Simulation summary

Crystal	Space group	System	Functional	Remark	Calculated band gap [eV]	measured
VSn<sub>2</sub>	P6<sub>4</sub>22, #181	+2.4% [0001] uniaxial strain	GGA-PBEsol	-	0.00	-
cubic perovskite LaAlO<sub>3</sub>	-	+3% [001] uniaxial strain	GW (G0W0@PBE)	-	4.24	unstrained LaAlO3 (R-3c): band gap 5.6 eV (single crystal, optical measurement)
SnS	-	freestanding sheet	HSE06@PBE	-	2.00	-
In3B2As2Sb3	R3m	-	GGA-PBE	-	0.00	-
CsAlO2	Fd-3m	-	TASK	-	6.90	-
Mg<sub>2</sub>CdZnO<sub>4</sub>	P3m1, #156	biaxial ε<sub>∥</sub> = +1%, (11-20) plane	SCAN	-	1.32	-
BaB<sub>6</sub>	Pm-3m, #221	biaxial ε<sub>∥</sub> = -3.6%, (110) plane	GGA-PBEsol	-	0.00	-
WMo<sub>3</sub>S<sub>5</sub>Se<sub>3</sub>	Pm, #6	-	GFN1-xTB (tight binding)	doubtful: it relaxed to a cell whose proportions differ from the given one's by over 8%	0.95	-
CdMnCl<sub>4</sub>	-	freestanding sheet, +1.2% in-plane biaxial strain	GGA-PBE	-	2.00	-
AlBP2	C2/m	at 4 GPa	LAK	-	0.00	-
wurtzite GaP	P63mc	-1.5% biaxial strain in the (0001) plane	HSE06@PBE	-	2.06	GaP (P63mc): band gap 2.19 eV (nanostructure, film, 10 K, photoluminescence excitation)
InTe	C2/m, #12	at the lattice parameters of InSe	r2SCAN+D3(BJ)	-	0.00	unstrained InTe (tetragonal TlSe-type, I4/mcm): band gap 0.4 eV (77 K, scanning tunnelling spectroscopy)